Q: What does r2SCAN+rVV10 give for a neutral oxygen-site vacancy (VO) in BaP₂O₄H₄ in Ccce (44-atom cell, from the pure elements) (remark: doubtful: it includes the strain energy of another functional's geometry)?
A: The energy of formation is 4.6 eV.

Task: estimate the r2SCAN+rVV10 result for the (110) surface of Ti2CoPd in P4/mmm (9.9 Å film) (remark: doubtful).
Answer: near-Fermi-level density of states (DOS, window half-width ≈ 0.2 eV) 0.884 states/eV per atom, near-EF spin polarization -3.59 % and highest spin moment of any atom 1.399 Bohr magnetons

Task: estimate the DFT-HSE06 result for Zn₄In₄Ga₃Ge in P1.
Answer: V/N 20 Å³ per atom

Q: What does DFT-PBEsol give for a cobalt dopant on a copper site (CoCu) in Ti₃CuAl₂ in P2/m (1 in 4)?
A: The near-Fermi-level density of states (DOS, window half-width ≈ 0.4 eV) is 0.977 states/eV per atom.

Task: estimate the DFT-HSE06 result for MnFe6Co7 in P2/m (remark: doubtful: it includes the strain energy of another functional's geometry).
Answer: formation enthalpy -0.2 eV/atom

Task: estimate the DFT-PBEsol result for a neutral cobalt-site vacancy (VCo) (next to 3 Al and 9 Co) in Co₅Al in P6̄2m (36-atom cell).
Answer: near-Fermi-level density of states (DOS, window half-width ≈ 0.4 eV) 1.183 states/eV per atom, near-EF spin polarization -52.13 % and highest spin moment of any atom 1.503 Bohr magnetons

Task: estimate the DFT-HSE06 result for Ag₅Ge₂O₆ in P3̄1m.
Answer: near-Fermi-level density of states (DOS, window half-width ≈ 0.4 eV) 0.121 states/eV per atom

Q: What does MS1 give for a (100) slab of GeSc₂Te₄ in I4̄m2 (14.6 Å film) (remark: doubtful: it includes the strain energy of another functional's geometry)?
A: The surface energy per unit area is 0.3 J m⁻².

Q: What does DFT-PBEsol give for YScInN₃ in P4/nmm (remark: without LO-TO splitting)?
A: The highest phonon wavenumber at q = 0 (without LO–TO splitting) is 629 1/cm.

As measured, undoped Cu2SiS3 (Cc) has a band gap of 2.56 eV (powder).
Q: What does DFT-HSE06 give for a bismuth dopant on a silicon site (BiSi) in Cu₂SiS₃ in Cmc2₁ (1 in 6)?
A: The calculated largest spacing between adjacent energy levels near the Fermi level is 2.078 eV and the calculated energy gap between occupied and unoccupied states is 0.000 eV.

Task: estimate the DFT-PBEsol result for a neutral Se vacancy (site 2 of 3) in wurtz-stannite AgCd2GaSe4 in Pmn21 (32-atom cell, from the pure elements).
Answer: energy of formation 2.4 eV

Q: What does r2SCAN+rVV10 give for a vanadium dopant on a tantalum site (site 2 of 2) in HfZrTa₂Se₈ in Cm (1 in 4)?
A: The unit-cell edge length a is 25.51 Å, the b-axis lattice constant is 3.636 Å, the lattice parameter c is 6.311 Å, the average distance from the impurity site to the 6 nearest atoms is 2.586 Å and the volume change per atom is 0.515 %.

Task: estimate the DFT-r2SCAN result for the (11-20) surface of CaLaAsSe in R3m (6.4 Å film).
Answer: electron affinity χ 3.0 eV

Q: What does DFT-HSE06 give for ScCu₂Ga₃ in P6/mmm?
A: The V/N is 16 Å³ per atom.

Q: What does DFT (LDA) give for the (110) surface of ZnMoO4 in P2/c (10.8 Å film)?
A: The electron affinity χ is 5.9 eV.

Task: estimate the rSCAN result for Pd2GaS3 in Cm (remark: doubtful: it includes the strain energy of another functional's geometry).
Answer: formation enthalpy -0.5 eV/atom